{"formula": "Co₃Pd₂", "case": "(001) thin film, approximately 8 Å thick, {210} in cubic notation, with copper replacing the outermost palladium", "xc": "DFT (PBEsol)", "calculated electronic band gap [eV]": 0.00}
{"formula": "V2CAs", "sg": "P63/mmc", "case": "(11-20) surface, 6.1 Å film", "xc": "DFT (PBEsol)", "calculated electronic band gap [eV]": 0.00, "observed": "bulk V2CAs (MAX phase, P63/mmc): band gap = 0 eV (a metal, no gap)"}
{"formula": "tetragonal double perovskite Sr₂GaSbO₆(1 0 0) slab", "case": "8.3 Å thick layer", "xc": "DFT (r2SCAN)", "calculated electronic band gap [eV]": 1.72, "observed": "bulk Sr2GaSbO6 (B-site ordered tetragonal double perovskite, I4/m): band gap = 3.83 eV (powder, 300 K, diffuse reflectance)"}
{"formula": "Sn₂Pb₆Se₅S₃", "sg": "Pm, no. 6", "xc": "DFT (PBEsol)", "remark": "doubtful: the gap is so narrow that the bands may be crossed or inverted", "calculated electronic band gap [eV]": 0.12}
{"formula": "SrMgHfTiO₆", "sg": "Pmmm, no. 47", "xc": "hybrid DFT (HSE06)", "calculated electronic band gap [eV]": 3.58}
{"formula": "LaSeBr(0 1 0) slab", "sg": "Pnma, no. 62", "case": "6.8 Å thick layer", "xc": "DFT (PBE)", "calculated electronic band gap [eV]": 1.69}
{"formula": "delafossite silver indium oxide", "xc": "optB88-vdW", "calculated electronic band gap [eV]": 0.34, "observed": "band gap = 1.92 eV (α, delafossite)"}
{"formula": "chromium(II) fluoride(0 0 1) slab", "sg": "P2₁/c, no. 14", "case": "9.4 Å thick layer", "xc": "DFT (PBEsol)", "calculated electronic band gap [eV]": 0.00}